First-principles data

GW (G0W0 from PBEsol) gives cubic K₃Bi a calculated band gap of 0.76 eV.
rev-vdW-DF2 gives W₂MoReS₈ (space group P6̄m2, No. 187) (under an applied pressure of 1 GPa) a density of states within about 0.4 eV of the Fermi level of 0.295 states/eV per atom.
GW (G0W0 from PBE) gives 1T-SnSSe (biaxially strained by +2.4% in the (0001) plane, cell otherwise fixed) a calculated band gap of 1.31 eV. In the lab, SnSSe (alloy, P-3m1) shows a band gap of 1.59 eV (nanostructure, diffuse reflectance).
PBEsol predicts that AlB3N3P (space group Cm) has a lattice constant a of 12.22 Å, a lattice constant b of 2.788 Å, a lattice constant c of 4.884 Å, a density of 2.784 g/cm³, a mean distance to the nearest neighbour of 1.574 Å and a β of the conventional cell of 108.2 °.